DFT results

* Bi2 Sb1 Te3 (#156), neutral Bi-site vacancy (site 3 of 4), 36-atom cell, from the pure elements: PET-OMat-S+D3(BJ) (machine-learned potential) formation energy 1.51 eV
* Zn2SnGeN4 (Pc): PET-OMat-S (machine-learned potential) formation energy -0.11 eV/atom
* C2 Si1 Ti1 (#156), P replacing C (site 2 of 6), 1 in 18: HSE03 calculated widest gap near the Fermi level 0.969 eV, calculated gap between filled and empty levels 0.000 eV, net spin moment of the cell 1 μB, largest spin moment on one atom 0.172 μB
* Al1 Ga1 N1 P1 (#160): MACE-MPA-0 (machine-learned potential) elastic constant C44 39.64 GPa, Poisson's ratio (Hill average) 0.291, Vickers hardness (empirical estimate) 6.469 GPa, longitudinal speed of sound in a polycrystal 6.271 km/s, transverse speed of sound in a polycrystal 3.402 km/s, elastic Debye temperature 449.5 K
* Mo3 Te8 W1 (#25), neutral H interstitial, 24-atom cell: rev-vdW-DF2 largest shift of a host atom 0.163 Å
* K6 Mn1 O4 (#186), Fe replacing Mn, 1 in 4: DFT (PBEsol) (remark: doubtful: the moment doesn't fit the electron count, so bands are partly filled on this k-mesh) calculated gap between filled and empty levels 0.000 eV
* silicon dioxide (#33), (010) surface, 17.8 Å film: PBE0@PBE calculated smallest direct gap 6.470 eV [experimental value: bulk SiO2 (P42/mnm): optical gap 8.75 eV (single crystal, 290 K, optical absorption threshold)]
* PtNiGe2 (Pmn21), (100) surface, 7.1 Å film: DFT (PBEsol) density of states within about 0.4 eV of the Fermi level 0.482 states/eV per atom
* CaMn2P2 (P-3m1), (11-20) surface, 7.5 Å film: PET-OMat-S (machine-learned potential) surface energy 1.14 J/m2
* tetrataenite (NiFe), neutral Ni-site vacancy, 32-atom cell: DFT (r2SCAN) mean outward shift of the defect site's first shell of neighbours -0.018 Å, largest shift of a host atom 0.029 Å
* C2 Ge2 Mg2 S1 Se1 (#42): PBE+D3 volume 17.6 Å³/atom
* As1 Bi4 Br1 Se4 (#12): PBEsol+D3(BJ) volume 27.6 Å³/atom
* Be1 Ga1 Ta3 (#12): DFT (PBEsol) lattice constant a 9.456 Å, lattice constant b 9.452 Å, lattice constant c 3.361 Å
* Al2 Ga2 In1 P5 (#8): GFN1-xTB (tight binding) volume 22.5 Å³/atom
* Bi3SbTe6 (Cm): PBE+D3 (remark: doubtful: it includes the strain energy of another functional's geometry) formation energy -0.21 eV/atom
* face-centered cubic cobalt metal, (111) surface, 10.2 Å film: optB88-vdW (remark: doubtful: it includes the strain energy of another functional's geometry) surface energy 2.48 J/m2 [experimental value: Co (Fm-3m): mean surface energy 2.282 J/m² (high temperature, near melting point)]
* Pt1 Sn3 Te8 (#164), (10-10) surface, 3.7 Å film: DFT (r2SCAN) electron affinity 4.63 eV
* Cr3 Te4 (#12), (110) surface, 3.7 Å film: DFT (PBEsol) surface energy 0.56 J/m2
* Cd2 Hg1 Se1 Te2 (#119), (100) surface, 9.2 Å film: revPBE+D3 (remark: doubtful: it includes the strain energy of another functional's geometry) surface energy 0.29 J/m2
* tetradymite-type Bi2Se2Te, free-standing 2D crystal, 1 layer: PBE+D3(BJ) electron affinity 4.72 eV
* In2SeS (R3m): HSE06@PBE calculated widest gap near the Fermi level 1.109 eV, calculated gap between filled and empty levels 1.109 eV
* HfSSe (P21/m), sheet, 2 layers: PW91 calculated band gap 0.79 eV
* In2GaP3 (Imm2), (010) surface, 12.1 Å film: HSE06@PBE electron affinity 3.67 eV
* protactinium(IV) bromide (#141), neutral Pa-site vacancy, 30-atom cell: PBEsol0 net spin moment of the cell 1 μB, largest spin moment on one atom 0.903 μB
* Cu2 F1 N1 (#115): DFT (r2SCAN) density of states within about 0.4 eV of the Fermi level 0.345 states/eV per atom
* 2H-lead diiodide: CHGNet 0.3.0+D3(BJ) (machine-learned potential) (remark: doubtful: it relaxed to a cell whose proportions differ from the given one's by over 8%; without LO-TO splitting) highest zone-center phonon 92 cm-1 [experimental value: PbI2 (layered hexagonal, P-3m1): highest zone-centre phonon 94.1 cm⁻¹ (film, 300 K, Raman)]
* Al1 Ga1 N2 (#156), (11-20) surface, 6.3 Å film: DFT (PBEsol) surface energy 2.11 J/m2
* MoReS4 (Cm), sheet, 2 layers: DFT (PBE) work function 4.26 eV
* Co1 Ni3 Si8 (#65), Ge replacing Si (next to 2 Co, 2 Ni and 6 Si), 12.5% Ge: DFT (PBEsol) density of states within about 0.4 eV of the Fermi level 0.217 states/eV per atom
* Al7 As2 P3 Sb2 (#160), neutral Sb-site vacancy (site 1 of 2), 56-atom cell: DFT (PBEsol) largest spin moment on one atom 0.058 μB
* NiPS3 (C2/m), neutral S vacancy (site 1 of 2), 30-atom cell: DFT (LDA) net spin moment of the cell 0.014 μB, largest spin moment on one atom 0.826 μB
* Mg5 O7 Zn2 (#12): MACE-MPA-0 (machine-learned potential) shear modulus (Hill average) 97.17 GPa, Young's modulus (Hill average) 241.6 GPa